DFT results

HSE gives Ga2Al2N3P in Cm a volume of 12.9 Å³ per atom.
r2SCAN+D3(BJ)-ATM gives BaAuCu in P-6m2 a volume of 26.0 Å³ per atom.
optB88-vdW predicts that Cd2Na2Cs2Te3Se in C2 has a volume of 35.6 Å³ per atom.
r²SCAN gives CrB-type yttrium monosilicide ((100) plane strained biaxially by -1.5%) a volume of 21.3 Å³ per atom.
GGA-PBEsol predicts that OsSrK2O6 in Fm-3m has a volume of 15.5 Å³ per atom.
r2SCAN+D3(BJ)-ATM gives CdZnSSe in Cm (external pressure of 1.5 GPa) a volume of 23.2 Å³ per atom.
r2SCAN+SOC gives Sn2Ag2CaBa in Imm2 ((100) plane strained biaxially by -0.75%) a volume of 27.3 Å³ per atom.
GGA-PBEsol gives GaMn in Cmcm a volume of 13.1 Å³ per atom.
vdW-DF-cx gives WNb3O8 in Pm-3m (+0.8% uniaxial strain parallel to [111]) a volume of 10.3 Å³ per atom.
r²SCAN gives GaAlZn2P2O2 in Pc a volume of 15.6 Å³ per atom.
rVV10 gives Pb2Sn2S2TeSe in Pm a volume of 30.0 Å³ per atom.
bond-order (force field) gives ordered Zn0.75Cd0.25Te in P-43m a volume of 29.0 Å³ per atom.
GGA-PBEsol gives stannite-type CdCu2SiTe4 ((110) plane strained biaxially by +3%) a volume of 28.3 Å³ per atom.
r2SCAN+SOC gives K2NaLuF6 in I4/m a volume of 15.9 Å³ per atom.
PBE0 predicts that Ga2NaLiS4 in I-4 has a volume of 21.7 Å³ per atom.
r²SCAN predicts that Cu2ZnSnS4 in I-42m (+3% uniaxial strain along [100]) has a volume of 19.9 Å³ per atom. In the lab, unstrained Cu2ZnSnS4 (I-4) shows a volume of 20.02 Å³/atom (293 K, diffraction).
LDA predicts that Cr3Si-type NiV3 has a volume of 11.9 Å³ per atom.
HSE gives MoSiGe in P3_212 a volume of 14.0 Å³ per atom.
PBE0 gives chalcopyrite CuAlSe2 in I-42d a volume of 21.9 Å³ per atom. As measured, it has a volume of 21.54 Å³/atom (diffraction).
PET-OMAD-S (machine-learned potential) predicts that Cs3KSe2 in P-4m2 has a volume of 45.0 Å³ per atom.
GGA-PBEsol gives CdAg2SiSeTe3 in Cm ((100) plane strained biaxially by -2.4%) a volume of 28.2 Å³ per atom.
r²SCAN predicts that Ti3S in Cmcm has a volume of 15.0 Å³ per atom.
PET-OMat-S (machine-learned potential) predicts that NiSc in Pm-3m has a volume of 15.8 Å³ per atom. Measurements on NiSc (Pm-3m) find a volume of 15.94 Å³/atom (diffraction).
r2SCAN+SOC predicts that Nb2Mo3Al in R-3m has a volume of 16.7 Å³ per atom.